{"formula": "orthorhombic HgAg2SI2", "sg": "Cmc21", "xc": "HSE", "calculated band gap [eV]": 2.42}
{"formula": "BaGeAs2", "sg": "I-42d", "xc": "HSE", "calculated band gap [eV]": 0.55}
{"formula": "monoclinic BiCl", "sg": "C2/m", "xc": "r2SCAN+rVV10", "calculated band gap [eV]": 0.72}
{"formula": "tetragonal Co2SrKO4", "sg": "I-4", "xc": "r2SCAN+U", "calculated band gap [eV]": 1.32}
{"formula": "orthorhombic MoBr2F2", "sg": "Cmmm", "xc": "rev-vdW-DF2", "calculated band gap [eV]": 0.00}
{"formula": "tetragonal ThHS", "sg": "P4/nmm", "xc": "GGA-PBEsol", "calculated band gap [eV]": 0.00}
{"formula": "rhombohedral NbThN3", "sg": "R3m", "xc": "r²SCAN", "calculated band gap [eV]": 1.40}
{"formula": "Mg2P2Se6", "sg": "P2", "xc": "r2SCAN+rVV10", "calculated band gap [eV]": 1.88}
{"formula": "cubic RhMgKF6", "sg": "F-43m", "xc": "HSE", "calculated band gap [eV]": 4.07}
{"formula": "tetragonal Ga2RaO4", "sg": "I-4", "xc": "r²SCAN", "calculated band gap [eV]": 3.62}
{"formula": "orthorhombic AgPdKAs2", "sg": "Cmcm", "xc": "HSE", "calculated band gap [eV]": 0.00}
{"formula": "trigonal LaBeO4B", "sg": "P3", "xc": "HSE", "calculated band gap [eV]": 5.03}
{"formula": "triclinic N2O4Cl2F4", "sg": "P1", "xc": "HSE", "calculated band gap [eV]": 4.28}
{"formula": "trigonal Cu3CsS2", "sg": "P-3m1", "xc": "HSE", "calculated band gap [eV]": 2.68}
{"formula": "ZnSnN2", "sg": "Pmc21", "xc": "HSE", "calculated band gap [eV]": 1.35}
{"formula": "hexagonal Zn3Ag", "sg": "P63/mmc", "xc": "r²SCAN", "calculated band gap [eV]": 0.00, "lab value": "Ag0.25Zn0.75 (alloy, P63/mmc): band gap = 0 eV (a metal, no gap)"}
{"formula": "monoclinic AgSb2Se3Br", "sg": "P21/m", "xc": "r²SCAN", "calculated band gap [eV]": 0.76}
{"formula": "Zn3SbBr3", "sg": "R3m", "xc": "r2SCAN+rVV10", "calculated band gap [eV]": 1.68}
{"formula": "tetragonal ordered Hg0.25Zn0.75O", "sg": "I-4m2", "xc": "HSE", "calculated band gap [eV]": 2.32}
{"formula": "monoclinic NaNH2", "sg": "C2/c", "xc": "r2SCAN+D3", "calculated band gap [eV]": 3.05}
{"formula": "hexagonal CdTe", "sg": "P6422", "xc": "HSE", "calculated band gap [eV]": 0.92, "lab value": "CdTe (phase not stated): band gap = 1.5 eV (bulk crystal)"}
{"formula": "monoclinic TaO2", "sg": "P21/c", "xc": "HSE", "calculated band gap [eV]": 0.94, "lab value": "TaO2 (P42/mnm): band gap = 0.3 eV (film, spectroscopic ellipsometry)"}
{"formula": "monoclinic TlAsTe2", "sg": "P21", "xc": "r²SCAN", "calculated band gap [eV]": 0.22, "lab value": "TlAsTe2 (amorphous): optical gap = 0.62 eV (300 K)"}
{"formula": "hexagonal GaSrAsO", "sg": "P63mc", "xc": "HSE", "calculated band gap [eV]": 2.15}
{"formula": "tetragonal ZnNaGe", "sg": "P4/nmm", "xc": "GGA-PBEsol", "calculated band gap [eV]": 0.00}
{"formula": "Cs2CrSnCl6", "sg": "I4/mmm", "xc": "HSE", "calculated band gap [eV]": 1.63}
{"formula": "dzharkenite (FeSe2)", "xc": "HSE", "calculated band gap [eV]": 1.52, "lab value": "FeSe2 (orthorhombic, Pnnm): band gap = 1.0 eV"}
{"formula": "orthorhombic RbAlSO5H2", "sg": "Ama2", "xc": "HSE", "calculated band gap [eV]": 6.50}
{"formula": "monoclinic Sb2O3", "sg": "P21", "xc": "HSE", "calculated band gap [eV]": 3.81, "lab value": "Sb2O3 (senarmontite, Fd-3m): band gap = 4.2 eV"}
{"formula": "trigonal ordered ScBr1.5Cl1.5", "sg": "P31m", "xc": "r2SCAN+D4", "calculated band gap [eV]": 3.47}
{"formula": "orthorhombic IrPS", "sg": "Pmn21", "xc": "HSE", "calculated band gap [eV]": 1.95}
{"formula": "monoclinic GaNaBrCl3", "sg": "Cm", "xc": "HSE", "calculated band gap [eV]": 5.13}